Calculated properties

In the lab, InSb (F-43m) shows a volume of 34.12 Å³/atom (diffraction). We ran optB88-vdW on InSb [P4/nmm] and found that its mean atomic volume is 28.7 Å³/atom. When VWO4 [Cmmm] is calculated with PET-OMat-S (machine-learned potential) (remark: doubtful: it relaxed to a cell whose proportions differ from the given one's by over 8%), the mean atomic volume is 11.5 Å³/atom. When AlB2N2P [P3m1] is calculated with GGA-PBEsol, the mean atomic volume is 9.3 Å³/atom. When V3NbO8 [Cm] (spins ferromagnetic) is calculated with GGA-PBEsol, the mean atomic volume is 11.7 Å³/atom.